First-principles data

| Crystal | Space group | Case | experimental value | Method | Volume [Å³/atom] |
|---|---|---|---|---|---|
| lithium lead oxide Li2PbO2 | C2/c, No. 15 | - | - | GGA-PBE | 15 |
| spinel CoNi2S4 | - | - | - | r²SCAN | 14 |
| iridium ruthenium nickel silicide IrRuNi2Si4 | Pm, No. 6 | - | - | GGA-PBEsol | 13 |
| cadmium zinc selenide CdZnSe2 | P3m1, No. 156 | - | - | MACE-MPA-0 (machine-learned potential) | 27 |
| MoSi2-type Au2Al | I4/mmm | -2% uniaxial strain along [001] | - | EAM (force field) | 17 |
| palladium selenate | C2/c, No. 15 | - | - | revPBE | 17 |
| strontium zinc germanide SrZn2Ge2 | I4/mmm, No. 139 | - | - | GGA-PBE | 21 |
| LiV2O2F3 | Cc | - | - | PBE+U | 11 |
| barium zirconium titanium oxide Ba3ZrTi2O9 | Cmm2, No. 35 | - | - | GGA-PBEsol | 14 |
| Hg2PF | R3m, No. 160 | - | - | GGA-PBEsol | 23 |
| W4Ag intermetallic | I4/mmm, No. 139 | - | - | GGA-PBEsol | 16 |
| FeNi3 | P4/mmm | - | FeNi3 (Pm-3m): volume 11.14 Å³/atom (diffraction) | GGA-PBEsol | 11 |
| hafnium titanium silicide HfTi3Si4 | Pmn21, No. 31 | -1.5% isotropic strain within the (001) plane | - | PW91 | 15 |
| molybdenum chromium silicide MoCrSi2 | P21, No. 4 | +0.8% isotropic strain within the (100) plane | - | r²SCAN | 13 |
| simple cubic germanium | - | - | Ge (Fd-3m): volume 22.63 Å³/atom (diffraction) | LDA | 18 |
| rubidium hydroxide | P21/m, No. 11 | +0.75% isotropic strain within the (010) plane | - | GGA-PBEsol | 17 |
| hafnium zirconium titanium oxide HfZr2TiO8 | Cm, No. 8 | uniaxial [100] strain of -1.2% | - | r²SCAN | 13 |
| barium mercury fluoride BaHgF4 | R-3m, No. 166 | - | - | PET-MAD-S 1.6 (machine-learned potential) | 17 |
| gallium aluminum antimonide Ga5AlSb6 | C222, No. 21 | -1.5% isotropic strain within the (001) plane | - | GGA-PBE | 30 |
| sodium ferrite | C2/m, No. 12 | - | NaFeO2 (Pna21): volume 13.60 Å³/atom (diffraction) | GGA-PBE | 11 |
| PtPdTe2Se2 | Pm, No. 6 | under an applied pressure of 0.5 GPa | - | PET-OMAD-S (machine-learned potential) | 21 |
| titanium tin oxide TiSnO4 | R-3m, No. 166 | - | - | MACE-MPA-0 (machine-learned potential) | 10 |
| CsGaRe2O6 | P4/mmm | - | - | PET-OMat-S (machine-learned potential) | 14 |
| lithium vanadium bismuth oxide Li2VBiO6 | R3, No. 146 | - | - | MACE-MPA-0 (machine-learned potential) | 11 |